- TiWSi2 (Imm2), uniaxially strained by +1% along [001]: DFT-PBEsol cell parameter a 3.080 angstrom, unit-cell edge length b 7.817 angstrom, c 4.817 angstrom, theoretical density 8.245 g cm⁻³, mean nearest-neighbour (NN) spacing 2.562 angstrom, minimum first-shell distance around W 2.559 angstrom
- Na6CS (Pmmm): DFT-PBEsol cell parameter a 4.839 angstrom, unit-cell edge length b 5.204 angstrom, c 8.347 angstrom, theoretical density 1.438 g cm⁻³, mean nearest-neighbour (NN) spacing 2.580 angstrom, minimum first-shell distance around Na 2.526 angstrom
- Ge2SiN4 (P2_1/m), (010) biaxial strain, ε = -0.8%: DFT-PBE cell parameter a 7.905 angstrom, unit-cell edge length b 3.069 angstrom, c 7.935 angstrom, theoretical density 4.549 g cm⁻³, mean nearest-neighbour (NN) spacing 1.789 angstrom, minimum first-shell distance around Ge 1.844 angstrom
- BaSi (Cmcm), -3% biaxial strain in the (001) plane: DFT-PBEsol cell parameter a 4.831 angstrom, unit-cell edge length b 11.60 angstrom, c 4.146 angstrom, theoretical density 4.727 g cm⁻³, mean nearest-neighbour (NN) spacing 2.904 angstrom, minimum first-shell distance around Ba 3.336 angstrom; vs measured: BaSi (Cmcm): a = 5.028, b = 11.929, c = 4.131 Å (diffraction, on the paper's own axes); unstrained BaSi (Cmcm): density 4.433 g/cm³ (X-ray)
- Sn2ScKO6 (P4/mmm), external pressure of 12 GPa: DFT-PBEsol cell parameter a 3.888 angstrom, c 7.879 angstrom, theoretical density 5.821 g cm⁻³, mean nearest-neighbour (NN) spacing 2.106 angstrom, minimum first-shell distance around O 1.969 angstrom, maximum distance from O to its first-shell neighbors 1.980 angstrom
- KCsGe2Cl6 (P4/mmm), external pressure of 3 GPa: DFT-PBEsol cell parameter a 5.031 angstrom, c 10.07 angstrom, theoretical density 3.453 g cm⁻³, mean nearest-neighbour (NN) spacing 2.714 angstrom, minimum first-shell distance around Ge 2.493 angstrom, maximum distance from Ge to its first-shell neighbors 2.543 angstrom
- MoHfLi2O6 (R3), (0001) biaxial strain, ε = -1.6%: DFT-PBEsol cell parameter a 5.131 angstrom, c 14.15 angstrom, theoretical density 5.933 g cm⁻³, mean nearest-neighbour (NN) spacing 1.926 angstrom, minimum first-shell distance around O 1.823 angstrom, maximum distance from O to its first-shell neighbors 2.100 angstrom
- CuCo4AlSe8 (F-43m): DFT-PBE cell parameter a 10.14 angstrom, theoretical density 6.108 g cm⁻³, mean nearest-neighbour (NN) spacing 2.396 angstrom, minimum first-shell distance around Co 2.364 angstrom, maximum distance from Co to its first-shell neighbors 2.435 angstrom
- Pd3IrSi4 (Pm): DFT-PBE cell parameter a 5.594 angstrom, unit-cell edge length b 3.466 angstrom, c 6.149 angstrom, theoretical density 8.689 g cm⁻³, mean nearest-neighbour (NN) spacing 2.432 angstrom, cell angle beta (conventional cell) 90.29 °
- magnesite (MgCO3): DFT-PBEsol cell parameter a 4.650 angstrom, c 14.93 angstrom, theoretical density 3.004 g cm⁻³, mean nearest-neighbour (NN) spacing 1.453 angstrom; vs measured: a = 4.633, c = 15.016 Å (magnesite), density 2.96 g/cm³ (hexagonal, 293 K)
- CdPbTe2 (P3m1): DFT-PBE cell parameter a 4.699 angstrom, c 8.775 angstrom, theoretical density 5.689 g cm⁻³, mean nearest-neighbour (NN) spacing 2.939 angstrom
- ZnCdMgSe3 (P3m1): DFT-PBEsol cell parameter a 4.160 angstrom, c 10.23 angstrom, theoretical density 4.757 g cm⁻³, mean nearest-neighbour (NN) spacing 2.514 angstrom
- Al4In4P4Sb3As (R3m), (0001) biaxial strain, ε = +1%: DFT-PBE cell parameter a 8.621 angstrom, c 20.69 angstrom, theoretical density 4.232 g cm⁻³, mean nearest-neighbour (NN) spacing 2.501 angstrom, minimum first-shell distance around Sb 2.652 angstrom, maximum distance from Sb to its first-shell neighbors 2.830 angstrom
- TiZrO4 (Pmn2_1), (001) biaxial strain, ε = +1%: DFT-PBEsol cell parameter a 3.931 angstrom, unit-cell edge length b 6.296 angstrom, c 9.116 angstrom, theoretical density 2.990 g cm⁻³, mean nearest-neighbour (NN) spacing 1.887 angstrom, minimum first-shell distance around O 1.797 angstrom; vs measured: unstrained TiZrO4 (orthorhombic, Pbcn): density 5.15 g/cm³ (theoretical density from unit cell)
- Hf2SrBaO6 (P4/mmm), uniaxially strained by +1.2% along [001]: DFT-PBEsol cell parameter a 4.116 angstrom, c 8.348 angstrom, theoretical density 7.959 g cm⁻³, mean nearest-neighbour (NN) spacing 2.232 angstrom, minimum first-shell distance around Hf 2.057 angstrom, maximum distance from Hf to its first-shell neighbors 2.117 angstrom
- BeFeNi2 (P4/mmm), +0.75% biaxial strain in the (001) plane: DFT-PBE cell parameter a 2.546 angstrom, c 6.261 angstrom, theoretical density 7.457 g cm⁻³, mean nearest-neighbour (NN) spacing 2.324 angstrom, minimum first-shell distance around Fe 2.523 angstrom, maximum distance from Fe to its first-shell neighbors 2.546 angstrom